Simulation summary

compound; symmetry; measured; theory; calculated band gap [eV]
monoclinic Ba2Li3N4Nb; Cc; -; HSE; 3.28
orthorhombic Cs2N4O3; Pmc21; -; HSE; 3.75
HgZnSi2As3P; P1; -; r2SCANh; 1.90
hexagonal B8Ti3Y; P6/mmm; -; r²SCAN; 0.00
orthorhombic Bi3IrO7; Cmcm; -; r²SCAN; 0.00
trigonal C6FeMg5O18; P-3; -; HSE; 4.01
KCaVO4; Cmcm; -; HSE; 5.41
trigonal AlLaN2; P3121; -; HSEsol; 3.60
tetragonal ordered In0.5Ga0.5N; I-42d; In0.5Ga0.5N (alloy, wurtzite, P63mc): band gap = 1.75 eV (film, 295 K, optical absorption); HSE; 1.53
LaMoBO6; P21; -; HSE; 5.11
monoclinic GePdS3; C2/m; -; HSE; 2.17
ZnGa2SnP4; I-42m; -; DD-r2SCANH with spin-orbit coupling; 2.04